Computed values

hexagonal Co2Ge (space group P63/mmc) (at 2 GPa) was studied in PET-MAD-S 1.6 (machine-learned potential), where its V/N equals 11.0 Å^3/atom. Hf3Si3N8 (space group R3) was studied in PET-OMat-S (machine-learned potential), where its K0 equals 163 GPa. Within r2SCAN meta-GGA, HgPb2Sn (space group Cm) (at 1.5 GPa) is found to have a density of states at the Fermi level of 0.484 states/eV per atom and a mean Fermi speed of 10.60 10⁵ m/s. Within DFT (PBEsol), FeNi₃ (space group R3̄m, No. 166) (under biaxial strain of +1% in the (112̄0) plane, other dimensions fixed) is found to have a mean distance to the closest neighbouring atom of 2.460 Å, a shortest bond length from Fe to its first coordination sphere of 2.460 Å and a maximum first-shell Fe–neighbour separation r_max of 2.487 Å. ordered Mo₀.₅W₀.₅Ge (space group P2₁, No. 4) was studied in r2SCAN meta-GGA, where its theoretical density equals 11.48 g cm⁻³, its mean distance to the closest neighbouring atom equals 2.490 Å, its lattice constant a equals 4.974 Å, its lattice parameter b equals 4.970 Å, its cell length c equals 4.976 Å and its angle β between the conventional lattice vectors a and c equals 90.07 degrees. Within DFT-LDA, LuScO3 (space group P3m1) is found to have a me* of 1.00 m₀. ordered Na₀.₇₅Li₀.₂₅Cl (space group P4̄3m, No. 215) was studied in DFT-LDA (remark: doubtful), where its harmonic mean of the directional hole effective masses equals 1.966 m₀. Si (space group I-43m) (at 1.5 GPa) was studied in SCC-DFTB (tight binding), where its me* equals 0.67 m₀. Measurements on Si (Fd-3m) at ambient pressure find an electron mass of 0.26 mₑ (a conductivity mass).